- Al$_2$PAs in P3m1, Ga$_\text{Al}$ (site 3 of 6), site fraction 1/24: HSE06@PBE calculated maximum bandgap in the neighbourhood of the Fermi energy 2.165 eV, calculated energy gap between occupied and unoccupied states 2.165 eV
- MgGeN$_2$ in P3m1, Ga$_\text{Ge}$, at a (0001) biaxial strain of -0.5% (ordered structure's axes), site fraction 1/9: LAK (remark: doubtful) calculated maximum bandgap in the neighbourhood of the Fermi energy 0.887 eV [expt.: MgGeN2 (Pna21): band gap 4.28 eV (film, optical transmittance)]
- nitratine (NaNO3) in R-3c, F substituting for O, 16.7% F: r2SCAN calculated maximum bandgap in the neighbourhood of the Fermi energy 2.594 eV, calculated energy gap between occupied and unoccupied states 1.505 eV
- Cd$_2$Zn$_2$S$_3$Se in P3m1, neutral Va$_\text{Se}$ (next to 4 Cd), 48 atoms per supercell: HSE06+D3(BJ) calculated maximum bandgap in the neighbourhood of the Fermi energy 2.123 eV, calculated energy gap between occupied and unoccupied states 2.123 eV
- SnSiC2 in P-4m2, neutral Sn vacancy, 32-atom cell: HSE06@PBE calculated maximum bandgap in the neighbourhood of the Fermi energy 1.166 eV, calculated energy gap between occupied and unoccupied states 0.474 eV
- wurtzite GaN: rSCAN calculated maximum bandgap in the neighbourhood of the Fermi energy 2.529 eV, calculated energy gap between occupied and unoccupied states 2.529 eV [expt.: band gap 3.4 eV (wurtzite, at Γ)]
- Sb3GaSe4Te2, Br substituting for Se (site 1 of 4) in a sheet, 1 in 8: TPSS (remark: doubtful: the cell may not be fully relaxed) calculated maximum bandgap in the neighbourhood of the Fermi energy 0.365 eV
- wolframite InTaO$_4$ in P2/c, neutral Va$_\text{In}$, 24 atoms per supercell: r2SCAN+rVV10 calculated maximum bandgap in the neighbourhood of the Fermi energy 3.004 eV, calculated energy gap between occupied and unoccupied states 0.819 eV
- rhombohedral GeTe: r2SCAN calculated maximum bandgap in the neighbourhood of the Fermi energy 0.619 eV, calculated energy gap between occupied and unoccupied states 0.619 eV [expt.: optical gap 0.5 eV]
- Zr2N2S in P63/mmc, As substituting for S, 12.5% As: r2SCAN+D3(BJ) calculated maximum bandgap in the neighbourhood of the Fermi energy 0.788 eV, calculated energy gap between occupied and unoccupied states 0.000 eV [expt.: Zr2N2S (P63/mmc): optical gap 2.9 eV (film, nanostructure, 99 nm, ellipsometry)]
- Ge7Si in R3m: LAK calculated maximum bandgap in the neighbourhood of the Fermi energy 0.575 eV, calculated energy gap between occupied and unoccupied states 0.575 eV
- inverse spinel MgGa$_2$O$_4$ in Imma, Sn$_\text{Ga}$ (4-fold site), site fraction 1/16: LDA calculated maximum bandgap in the neighbourhood of the Fermi energy 2.145 eV, calculated energy gap between occupied and unoccupied states 0.000 eV
- rhombohedral GaF$_3$, neutral F$_\text{i}$, 32 atoms per supercell: WC calculated maximum bandgap in the neighbourhood of the Fermi energy 1.919 eV, calculated energy gap between occupied and unoccupied states 1.583 eV [expt.: undoped GaF3 (R-3c): band gap 9.8 eV]
- NaAgSe in P4/nmm, neutral Va$_\text{Ag}$, 24 atoms per supercell: LDA calculated maximum bandgap in the neighbourhood of the Fermi energy 0.403 eV, calculated energy gap between occupied and unoccupied states 0.000 eV
- Sr3Ca2O5 in C2/m: RPBE calculated maximum bandgap in the neighbourhood of the Fermi energy 3.451 eV, calculated energy gap between occupied and unoccupied states 3.451 eV
- CrO$_3$ in Ama2, neutral Va$_\text{O}$ (site 1 of 3), 32 atoms per supercell: r2SCAN+rVV10 calculated maximum bandgap in the neighbourhood of the Fermi energy 1.090 eV, calculated energy gap between occupied and unoccupied states 0.557 eV [expt.: undoped CrO3 (Ama2): optical gap 2.0 eV (crystalline)]